First-principles data

When WMoS3Te (P3m1, trigonal) (ε_biax = -3% in the (0001) plane) is calculated with PET-OMat-S+D3(BJ) (machine-learned potential) (remark: without LO-TO splitting), the top zone-centre optical mode is 460 cm-1.
We ran MACE-MPA-0 (machine-learned potential) on Li2CeYSe4 (C2/m, monoclinic) and found that its K_0 is 29 GPa.
When Ag2Cu2Al (R3m, rhombohedral) (uniaxial [0001] strain of +1.2%) is calculated with DFT (PBEsol) (remark: doubtful), the uniaxial stress (tension positive) is 1.736 GPa.
We ran MACE-MPA-0 (machine-learned potential) on Ag2HgTiO4 (P-3m1, trigonal) and found that its atomic volume is 14.4 Å³/atom.
When Ge2HfN4 (Pm, monoclinic) is calculated with DFT (PBE), the atomic volume is 14.4 Å³/atom.
When LiBiTe2 (R-3m, rhombohedral) is calculated with DFT (r2SCAN), the K_0 is 32 GPa.
When Fe2CoPd (P4/mmm, tetragonal) (-3.6% biaxial strain in (001), no Poisson relaxation) is calculated with DFT (PBE), the average distance from each atom to its closest neighbor is 2.465 Å, the minimum first-shell coordination distance d_min of Fe is 2.408 Å and the longest Fe bond length in the first coordination shell is 3.036 Å.
We ran r²SCAN+D3(BJ) on Ga2TeSe (R3m, rhombohedral) (ε_biax = -1.2% in the (0001) plane) and found that its frequency of the lowest Γ-point optical mode (negative values denote imaginary frequencies) is 52.38 cm-1.
When Al4Te2SeS (P3m1, trigonal) is calculated with SevenNet-l3i5+D3(BJ) (machine-learned potential), the arithmetic mean of the Voigt and Reuss shear moduli is 10.87 GPa, the Young's modulus (Voigt–Reuss–Hill average) is 28.68 GPa, the elastic stiffness c11 is 62.29 GPa, the elastic stiffness c12 is 24.67 GPa, the elastic stiffness c13 is 13.82 GPa and the elastic stiffness c33 is 29.81 GPa.
We ran optB88-vdW on Zn5S4Se (I-4m2, tetragonal) (+2.4% biaxial strain in (001), no Poisson relaxation) and found that its effective mass of electrons is 0.14 mₑ.
We ran DFT (PBE) on Na3TaNb2O9 (P-3m1, trigonal) (+3% biaxial strain in (0001), no Poisson relaxation) and found that its calculated smallest direct gap is 1.844 eV.
When In2NP (Pmc21, orthorhombic) (uniaxial [100] strain of +2%) is calculated with PBE+D3(BJ), the calculated electronic band gap is 0.00 eV.
When 3R-MoS2 (R3m) (-1.5% biaxial strain in the (0001) plane) is calculated with PBE0@PBE, the calculated smallest direct gap is 3.168 eV.
We ran DFT (PBEsol) on Ni2PAs (C2/m, monoclinic) (under 2 GPa pressure) and found that its longest Ni bond length in the first coordination shell is 2.588 Å and its volume change is -1.157 %.
We ran DFT (r2SCAN) on 2H-ZnSe and found that its frequency of the lowest Γ-point optical mode (negative values denote imaginary frequencies) is 53.85 cm-1.
When B6N5Sb (P-6m2, hexagonal) is calculated with r²SCAN+D3(BJ), the density ρ is 3.057 g/cm³, the average distance from each atom to its closest neighbor is 1.640 Å, the lattice parameter a is 2.841 Å, the c lattice constant is 19.94 Å and the Sb-site bond length averaged over the 3 nearest neighbours is 1.640 Å.
When Ca2In (Pnma, orthorhombic) is calculated with DFT (r2SCAN), the N(E) within ~0.4 eV of E_F is 0.704 states/eV per atom.
When GeMoCSn (R3m, rhombohedral) is calculated with DFT (LDA), the atomic volume is 17.3 Å³/atom.
We ran PBE+U on K4V2O7 (C2/m, monoclinic) and found that its largest atomic spin magnetic moment is 0.000 Bohr magnetons.
When a freestanding sheet of GaSe (in-plane strain: +1%, biaxial) is calculated with DFT (r2SCAN) (remark: without LO-TO splitting), the top zone-centre optical mode is 304 cm-1.
When B2 RuSi is calculated with DFT (PBE), the atomic volume is 12.7 Å³/atom.
When hexagonal diamond Si (P63/mmc, hexagonal) is calculated with MACE-MPA-0 (machine-learned potential), the arithmetic mean of the Voigt and Reuss shear moduli is 53.11 GPa, the Young's modulus (Voigt–Reuss–Hill average) is 132.2 GPa, the elastic stiffness c11 is 158.6 GPa, the elastic stiffness c12 is 58.15 GPa, the elastic stiffness c13 is 32.44 GPa and the elastic stiffness c33 is 217.0 GPa. Experiment gives Si (Fd-3m) a shear modulus of 63.7 GPa (300 K, sqrt(C44(C11-C12)/2) from single-crystal constants) and a Young's modulus of 160 GPa (300 K, nominal value).
We ran HSEsol on BaFe2TiO6 (R3, rhombohedral) (uniaxial [0001] strain of +2%) and found that its calculated electronic band gap is 2.92 eV.
We ran PBE+D3(BJ) on Hf3S5Se (P3m1, trigonal) and found that its E_f is -1.63 eV per atom.
When a freestanding sheet of Sn3V2O8 (in-plane strain: +1.2%, biaxial) is calculated with DFT (PBE), the calculated electronic band gap is 2.15 eV.
When GeSiN2O (Cc, monoclinic) (ε_biax = -3% in the (001) plane) is calculated with DFT (LDA), the effective mass of electrons is 0.47 mₑ.
We ran GW (G₀W₀@LDA) on cubic SrTiO3 (Pm-3m) (on the lattice of BaTiO3) and found that its calculated electronic band gap is 3.03 eV. Measurements on unstrained SrTiO3 (cubic perovskite, Pm-3m) find a band gap of 3.2 eV.
When rock-salt PbS is calculated with DFT (PBEsol), the density ρ is 7.733 g/cm³, the average distance from each atom to its closest neighbor is 2.951 Å, the lattice parameter a is 5.901 Å and the Pb-site bond length averaged over the 6 nearest neighbours is 2.951 Å. In the lab, it shows a density of 7.6 g/cm³ (rock salt, 300 K) and a = 5.94 Å (300 K).
When zinc-blende CuCl (F-43m) (+1.5% biaxial strain in the (110) plane) is calculated with CHGNet 0.3.0+D3(BJ) (machine-learned potential), the frequency of the lowest Γ-point optical mode (negative values denote imaginary frequencies) is 126.1 cm-1.
We ran DFT (LDA) on Cs2SiF6 (Fm-3m, cubic) and found that its atomic volume is 17.2 Å³/atom. In the lab, it shows a volume of 19.52 Å³/atom (diffraction).
We ran DFT (LDA) on PtCu3As2 (P-4m2) (+1.5% shear strain between [001] and [110]) and found that its average distance from each atom to its closest neighbor is 2.434 Å, its minimum first-shell coordination distance d_min of Cu is 2.363 Å and its longest Cu bond length in the first coordination shell is 2.712 Å.
We ran PBE+D3(BJ) on WSeTe (P-3m1, trigonal) and found that its atomic volume is 22.0 Å³/atom.